monoclinic manganese molybdenum germanide (MnMoGe₂) (P2₁), (001) plane strained biaxially by -2% | PBE | density of electronic states g(E) within roughly 0.2 eV on either side of the Fermi level 0.591 states/eV per atom | spin polarization near the Fermi level 3.68 % | highest spin magnetic moment among all atomic sites 2.517 μB | E(ε) − E(0) 11.83 meV/atom | mean biaxial stress (tension positive) -6.454 GPa
L11 CoPt | r2SCAN (remark: doubtful: it includes the strain energy of another functional's geometry) | E − E(CsCl-type) -44.33 meV/atom
trigonal magnesium zinc sulfide (MgZn₇S₈) (P3m1) | PBE | harmonic mean of the directional hole effective masses 0.465 mₑ
hexagonal Y₃CF₅ (P6̄2m) | PET-MAD-S 1.6 (machine-learned potential) (remark: without LO-TO splitting) | maximum zone-center phonon frequency (no LO-TO splitting) 451 cm^-1
ZrTi2GeO8 (P2), +3% uniaxial strain along [010], other dimensions held | LDA (remark: doubtful) | harmonic mean of the directional hole effective masses 3.445 mₑ
rhombohedral tin germanide (SnGe) (R3̄m) | PBE | average volume per atom 30.4 Å³/atom
Ga₆Te₃Se₂S, freestanding sheet | PBE (remark: doubtful) | electron affinity χ 4.07 eV
2H-indium arsenide | PBEsol (remark: without LO-TO splitting) | maximum zone-center phonon frequency (no LO-TO splitting) 213 cm^-1 [measured: InAs (P63mc): highest zone-centre phonon = 217.2 cm⁻¹ (nanostructure, 78 K, Raman scattering)]
trigonal scandium copper indium oxide (ScCu₂InO₄) (P3̄m1) | r2SCAN | c13 108.1 GPa | c33 373.6 GPa | c44 19.94 GPa | Poisson's ratio (Voigt–Reuss–Hill average) 0.361 | isotropic aggregate V_P 6.082 km s⁻¹ | polycrystalline shear wave velocity 2.834 km s⁻¹
trigonal zirconium niobium nitride (ZrNb₂N₃) (P3̄m1) | r2SCAN | density of electronic states g(E) within roughly 0.2 eV on either side of the Fermi level 0.429 states/eV per atom
cesium silver antimony chloride double perovskite (Fm3̄m), (001) plane strained biaxially by +3% | PBEsol | calculated band gap 0.98 eV
hexagonal sodium niobium sulfide (NaNbS₂) (P6₃/mmc), (101̄0) plane strained biaxially by -1.2% | HSE06@PBE | calculated band gap 1.02 eV
orthorhombic K-Hg compound KHg₂ (Imma), uniaxial strain ε = -1.2% along [100] | PET-MAD-S 1.6 (machine-learned potential) | average volume per atom 31.6 Å³/atom [measured: unstrained KHg2 (Imma): volume = 30.55 Å³/atom (diffraction)]
trigonal indium magnesium hafnium selenide (In₂MgHfSe₄) (P3̄m1) | PBEsol | D_calc 5.876 g cm⁻³ | nearest-neighbor distance averaged over all atoms 2.653 Å | a 3.647 Å | c 18.36 Å | In-site bond length averaged over the 2 nearest neighbours 2.998 Å
YFeO3 (R-3c) | LDA | average volume per atom 9.8 Å³/atom [measured: YFeO3 (Pnma): volume = 11.19 Å³/atom (diffraction)]
orthorhombic lithium bismuth zirconium selenide (LiBiZr₂Se₆) (Pmm2), at a pressure of 1.5 GPa | PBEsol (remark: doubtful) | electron effective mass m* 0.43 mₑ